According to PBEsol, cubic Sc6In2O (Fm-3m, #225) has a ν (Hill average) of 0.264, a polycrystalline longitudinal sound velocity of 5.443 km/s, a polycrystalline shear wave velocity of 3.083 km/s and a Debye temperature from elastic constants of 379.4 K.
At the PBEsol+D3(BJ) level, Te2SeSO8 (Cm) (remark: doubtful: it includes the strain energy of another functional's geometry) shows a ΔH_f of -1.08 eV/atom.
According to N12, tetragonal ordered CuIn0.5Ga0.5Te2 (I-42m, #121) ((001) plane strained biaxially by +1.5%) has a strain energy of 2.203 meV atom⁻¹ and a ⟨σ_∥⟩ (tension positive) of 0.888 GPa.
According to SCAN, cubic PtCu3 (Pm-3m, #221) (at 3 GPa) has a cell volume per atom of 12.1 Å³ per atom.
According to SCAN, monoclinic Cd6Te5Se (Cm, #8) ((010) plane strained biaxially by +1.5%) has a computed minimum direct band gap of 0.642 eV.
According to PBEsol+DMFT, cubic TiNi2 (Fd-3m, #227) has a maximum dynamically screened moment of a d shell in the paramagnetic state of 0.271 μB, a largest equal-time local magnetic moment of any d shell of 1.656 μB and a m*/m_band of 1.341.
According to PET-OMAD-S (machine-learned potential), Ag2Zn3Al3 (R32) has an elastic constant C44 of 43.64 GPa, a ν (Hill average) of 0.326, a polycrystalline longitudinal sound velocity of 4.650 km/s, a polycrystalline shear wave velocity of 2.361 km/s and a Debye temperature from elastic constants of 315.6 K.
When unstrained Cu2HgGeS4 (I-42m) is measured, the volume is 19.84 Å³/atom (diffraction). At the MACE-MPA-0 (machine-learned potential) level, stannite Cu2HgGeS4 (uniaxially strained by -2.25% along [110]) shows a cell volume per atom of 20.4 Å³ per atom.
According to PBEsol, monoclinic AlIn3GeO8 (Cm, #8) has a polycrystalline shear wave velocity of 2.878 km/s and a Debye temperature from elastic constants of 415.9 K.
At the PBEsol level, tetragonal CoPdCu2N (P4/mmm, #123) (remark: doubtful) shows a DOS near E_F (about ±0.2 eV) of 0.696 states/eV per atom.
According to PET-OMAD-S (machine-learned potential), cubic Ga4As3Bi (P-43m, #215) has a ΔH_f of -0.17 eV/atom.
Experimentally, YAl2 (Fd-3m) has a formation enthalpy of -160.4 kJ/mol, or -0.5542 eV/atom (Calvet calorimetry). At the HSE06 level, hexagonal YAl2 (P6/mmm, #191) (remark: doubtful: it includes the strain energy of another functional's geometry) shows a ΔH_f of -0.58 eV/atom.
At the PET-OMAD-S (machine-learned potential) level, tetragonal AgCuSc2S4 (I-42m, #121) shows a bulk modulus B of 70 GPa.
Measurements on ZrC (Fm-3m) find a formation enthalpy of -197 kJ/mol (cubic). At the rSCAN level, rock salt ZrC shows a ΔH_f of -1.07 eV/atom.
According to LDA, tetragonal BeInAlSe4 (I-4, #82) has a computed minimum direct band gap of 1.535 eV.
At the optB88-vdW level, tetragonal CsCaAs (P4/nmm, #129) (remark: doubtful) shows a reciprocal of the direction-averaged inverse hole effective mass of 1.140 m_0.